At the WC level, a two-dimensional crystal of BiSbTe$_3$ shows an electron affinity of 4.18 eV. At the SCAN level, ordered Sn$_{0.5}$Ge$_{0.25}$Si$_{0.25}$O$_2$ (Cmm2) shows a m$_h$* (harmonic average over directions) of 1.541 m₀. At the LAK level, ZrTaNb$_2$N$_4$ (P2/m) (at 2.5 GPa) shows a mean atomic volume of 11.3 Å³/atom. According to PBE+D3(BJ), WPtS4 (P2/m) has a ⟨d$_{NN}$⟩ (W site, 6-fold coordination) of 2.413 Å. According to PET-OMat-S (machine-learned potential), ditantalum pentoxide (Ta$_2$O$_5$) (Pmm2) (+2% biaxial strain in the (001) plane) has an E$_{strained}$ − E$_{unstrained}$ of 12.21 meV/atom and an average in-plane stress (tensile positive) of 7.763 GPa. According to PBE+D3, SrPb (Cmcm) (-1% uniaxial strain along [100]) has a density of states N(E) averaged over approximately E$_F$ ± 0.2 eV of 0.457 states/eV per atom, a mean magnitude of the group velocity on the Fermi surface of 4.568 10⁵ m/s, an E$_{strained}$ − E$_{unstrained}$ of 0.645 meV/atom and a stress along the uniaxial loading direction (positive for tension) of -0.493 GPa. According to r2SCAN+rVV10, demicheleite-(I) (bismuth thioiodide) (-4.5% uniaxial strain along [100]) has a mean atomic volume of 30.4 Å³/atom. Experimentally, unstrained BiSI (Pnma) has a volume of 29.62 Å³/atom (diffraction). According to r2SCAN meta-GGA, ordered Cd$_{0.75}$Zn$_{0.25}$Se (P2$_1$) has a shortest bond length from Se to its first coordination sphere of 2.457 Å and a d$_{max}$ from Se to its first coordination shell of 2.675 Å. At the MACE-MPA-0 (machine-learned potential) level, ordered Zn$_{0.25}$Hg$_{0.75}$Te (Cm) shows a shear modulus (VRH average) of 14.36 GPa, a Young's modulus E in the Hill approximation of 37.95 GPa, a Poisson's ratio (Voigt–Reuss–Hill average) of 0.321, a longitudinal wave speed c$_L$ in a polycrystal of 2.797 km s⁻¹, a transverse sound velocity v$_t$ of the polycrystalline aggregate of 1.436 km s⁻¹ and a Debye temperature derived from elastic moduli of 146.3 K. According to GGA-PBEsol, In$_2$GaN$_2$As (Imm2) has a density of 6.408 g/cm^3, a mean NN distance of 2.107 Å, an a-axis lattice constant of 3.686 Å, a unit cell dimension b of 10.72 Å, a c-axis lattice parameter of 5.275 Å and a ⟨d$_{NN}$⟩ (N site, 4-fold coordination) of 2.137 Å. At the GGA-PBEsol level, Al6MoO12 (R-3) (remark: without LO-TO splitting) shows a top zone-centre optical mode of 846 cm-1. According to PET-OMat-S (machine-learned potential), In$_3$PAs$_2$ (P3m1) (-2% uniaxial strain along [0001]) has a mean atomic volume of 28.2 Å³/atom.